| compound | space group | theory | mean atomic volume [Å3/atom] | measured |
|---|---|---|---|---|
| cubic NiSbTe | P2₁3 | r2SCAN+rVV10 | 21 | - |
| tetragonal Be₂SrN₂ | I4/mcm | r²SCAN | 12 | volume 11.93 Å³/atom (diffraction) |
| tetragonal ULi₄O₅ | I4/m | r²SCAN | 10 | - |
| tetragonal barium sulphate | I4₁/a | PBE | 15 | BaSO4 (Pnma): volume 14.45 Å³/atom (diffraction) |
| Ta5S2 | I4/mmm | r2SCAN+rVV10 | 17 | - |
| orthorhombic SnHgCs₂ | Cmcm | r²SCAN | 48 | - |
| Na2Ag2IrO4 | P42/m | r²SCAN | 14 | - |
| ThCr2Si2-type Ni₂BaAs₂ | - | r²SCAN | 20 | - |
| trigonal LaLi₃As₂ | P3̄m1 | r2SCAN+rVV10 | 19 | - |
| orthorhombic Al₄NiCa | Cmcm | r²SCAN | 17 | - |
| rhombohedral NiPbF₆ | R3̄ | r2SCAN+U | 13 | volume 13.71 Å³/atom (diffraction) |
| cubic Al₄ScU | F4̄3m | PBE | 19 | - |
| orthorhombic LiNaS | Pnma | r2SCAN+rVV10 | 17 | - |
| monoclinic CrAg₂F₆ | C2 | r2SCAN+U | 14 | - |
| KCoFe3O7 | P3 | r2SCAN+U | 13 | - |
| triclinic SbOSeCl₇ | P1 | r2SCAN+D4 | 27 | - |